Computed values

r²SCAN predicts that a neutral vacancy on the Co sublattice in CoSb3 (space group No. 204) (simulation box of 32 atoms) has a mean outward shift of the defect site's first shell of neighbours of -0.017 Å and a largest shift of a host atom of 0.058 Å.
r2SCAN+rVV10 predicts that Pd substituting for Ni in L10 CuNi (space group P4/mmm) (1 in 16) has a substitution energy of -0.2 eV.
GGA-PBEsol gives ordered Hf0.5Ti0.5O2 (space group No. 12) a mean distance from Hf to its 6 nearest neighbours of 2.048 Å.
GFN1-xTB (tight binding) predicts that NbWS2Se2 (space group No. 25) has a density of states within about 0.4 eV of the Fermi level of 0.534 states/eV per atom.
GGA-PBEsol gives the (110) surface plane of TiVSi4 (space group No. 22) (6.1 Å thick layer) a work function of 4.3 eV.
r²SCAN gives a neutral vacancy on the In sublattice in ScInAl2O6 (space group No. 146) (simulation box of 40 atoms) a net spin moment of the cell of 3 μB and a largest spin moment on one atom of 0.625 μB.
HSE06@PBE gives the (010) surface plane of orthorhombic CaCl2 (space group No. 58) (9.7 Å thick layer) an ionization energy of 8.8 eV.
GGA-PBE gives a neutral native Ge interstitial in GeSi2N4 (space group No. 11) (simulation box of 28 atoms) (remark: doubtful: the result may have an error that comes from the set-up or the analysis) a largest shift of a host atom of 2.048 Å.
GGA-PBE gives Zn3SiO5 (space group No. 129) a lattice constant a of 6.466 Å, a lattice constant c of 4.737 Å, a density of 5.102 g/cm³, a mean distance to the nearest neighbour of 1.812 Å and a mean distance from Zn to its 5 nearest neighbours of 2.141 Å.
GGA-PBE predicts that an O atom occupying a N lattice site (site 1 of 3) in ordered Hf0.2Zr0.8N (space group No. 12) (1 in every 15 substituted) (remark: doubtful: it includes the strain energy of another functional's geometry) has a substitution energy of -1.3 eV.
r²SCAN predicts that a neutral vacancy on the Mo sublattice in MoPO5 (space group No. 85) (relative to the pure elements, supercell of 28 atoms) (remark: doubtful: it includes the strain energy of another functional's geometry) has a formation energy of 11.1 eV.
GGA-PBE gives HfZr2CN2 (space group No. 107) a lattice constant a of 3.257 Å, a lattice constant c of 13.91 Å, a density of 9.027 g/cm³, a mean distance to the nearest neighbour of 2.286 Å and a shortest distance between two atoms of 2.255 Å.
GGA-PBEsol predicts that a neutral Se-on-Ge antisite (next to 2 S and 1 Se) in a sheet of Ge2SSe (32-atom cell) has a calculated widest gap near the Fermi level of 0.439 eV and a calculated gap between filled and empty levels of 0.439 eV.
GGA-PBE gives a neutral vacancy on the Sn sublattice in Sn2GeSiO8 (space group No. 65) (relative to the pure elements, supercell of 24 atoms) (remark: doubtful) a formation energy of 9.2 eV.
MEAM (force field) gives the (10-10) surface plane of CoPd (space group No. 166) (3.9 Å thick layer) a surface energy of 1.9 J/m2.
GGA-PBE gives the (110) surface plane of pyrite-type CoTe2 (4.4 Å thick layer) a mean distance to the nearest neighbour of 2.466 Å, a distance between the film's outermost nuclei of 3.722 Å and a shortest distance between two atoms of 2.445 Å.
DFT-LDA gives the (100) surface plane of TiPdSi2 (space group No. 31) (7.8 Å thick layer) a work function of 4.8 eV.
SevenNet-l3i5 (machine-learned potential) predicts that PbZnPF (space group P4/nmm) (remark: without LO-TO splitting) has a highest zone-center phonon frequency of 283 cm-1.
GGA-PBEsol gives the (110) surface plane of zinc blende ZnSe (8.0 Å thick layer) an electron affinity of 3.8 eV. In experiments on it, the electron affinity is 4.12 eV ((110) face, photoemission ionisation energy minus band gap).
r²SCAN gives the (11-20) surface plane of wurtzite InP (10.4 Å thick layer) a mean distance to the nearest neighbour of 2.530 Å, a distance between the film's outermost nuclei of 8.718 Å and a shortest distance between two atoms of 2.491 Å.
DFT-LDA gives N substituting for O (site 1 of 6) in GaAl3O6 (space group Cm) (1 in 18) a net spin moment of the cell of 1 μB and a largest spin moment on one atom of 0.884 μB.
AM05 predicts that the (11-20) surface plane of ordered Ga0.8Al0.2P (space group No. 160) (7.7 Å thick layer) has an ionization energy of 5.4 eV.
RPBE gives Zr2WMoS8 (space group No. 156) a density of states within about 0.4 eV of the Fermi level of 0.154 states/eV per atom.
DFT-LDA gives the (11-20) surface of α-GeTe (space group R3m) (12.7 Å film) an ionization energy of 4.8 eV.